Computed values

HSE06 run on ordered BaS₀.₂Se₀.₈ (space group Immm, #71) finished: computed largest eigenvalue gap in the neighborhood of the Fermi level = 2.887 eV, computed E_LUMO − E_HOMO = 2.887 eV
HSE06 run on MgPbSe₂ (space group C2/m, #12), phosphorus substitutional on selenium (PSe) (next to 3 Mg and 3 Pb), 1 out of 16 finished: computed largest eigenvalue gap in the neighborhood of the Fermi level = 1.039 eV, computed E_LUMO − E_HOMO = 0.000 eV
DD-RSH-CAM run on kagome-staircase Ni₃V₂O₈, palladium substitutional on nickel (Pd_{Ni}) (site 1 of 2), 1 out of 6 (remark: doubtful: the run may have ended in a false, metastable or unconverged electronic or spin state) finished: computed largest eigenvalue gap in the neighborhood of the Fermi level = 2.173 eV, computed E_LUMO − E_HOMO = 2.173 eV, cell spin magnetic moment = 10 μ_B [experimental value: undoped Ni3V2O8 (Kagome staircase, commensurate antiferromagnetic state, Cmce): band gap 2.35 eV (single crystal, 1.6 K, optical absorption)]
vdW-DF-cx run on cubic MgO₂, iridium substitutional on magnesium (IrMg), 1 out of 8 finished: computed largest eigenvalue gap in the neighborhood of the Fermi level = 1.111 eV, computed E_LUMO − E_HOMO = 0.000 eV [experimental value: MgO2 (Pa-3): optical gap 4.41 eV (nanostructure, UV-Vis absorption)]
M06-SX run on HfGe₃Si₂N₈ (space group C2/m, #12) finished: computed largest eigenvalue gap in the neighborhood of the Fermi level = 2.833 eV, computed E_LUMO − E_HOMO = 2.833 eV
ωB97X run on HgZnSe2 (space group P3m1), Cd substituting for Zn (site 4 of 4), 1 in 12 finished: computed largest eigenvalue gap in the neighborhood of the Fermi level = 4.885 eV, computed E_LUMO − E_HOMO = 4.885 eV
HSE06 run on K₂TiO₃ (space group Cmcm, #63), vanadium substitutional on titanium, 1 out of 6 finished: computed largest eigenvalue gap in the neighborhood of the Fermi level = 3.630 eV, computed E_LUMO − E_HOMO = 3.630 eV, cell spin magnetic moment = 1 μ_B, largest on-site spin moment = 0.777 μ_B
HSE06 run on CdB₂GeO₆ (space group R-3, #148), zinc substitutional on cadmium (ZnCd), 1 out of 4 finished: computed largest eigenvalue gap in the neighborhood of the Fermi level = 5.588 eV, computed E_LUMO − E_HOMO = 5.588 eV
HSE06 run on LiTl2GaF6 (space group P-3m1), neutral Tl vacancy, 30-atom cell finished: computed largest eigenvalue gap in the neighborhood of the Fermi level = 3.959 eV, computed E_LUMO − E_HOMO = 1.600 eV, cell spin magnetic moment = 1 μ_B, largest on-site spin moment = 0.335 μ_B
B3LYP run on Mn₂HfWO₈ (space group Cmmm, #65), fluorine substitutional on oxygen (FO) (next to 2 Mn and 1 W), 1 out of 16 (remark: not the ground state; doubtful) finished: computed largest eigenvalue gap in the neighborhood of the Fermi level = 0.708 eV, computed E_LUMO − E_HOMO = 0.000 eV
HSE06 run on ScAgTe2 (space group R3m), neutral Te vacancy (6-fold site), 28-atom cell finished: computed largest eigenvalue gap in the neighborhood of the Fermi level = 1.546 eV, computed E_LUMO − E_HOMO = 1.546 eV
HSE06 run on baddeleyite-type TiO2 (space group P21/c) finished: computed largest eigenvalue gap in the neighborhood of the Fermi level = 3.925 eV, computed E_LUMO − E_HOMO = 3.925 eV [experimental value: TiO2 (phase not stated): band gap 3.2 eV (bulk)]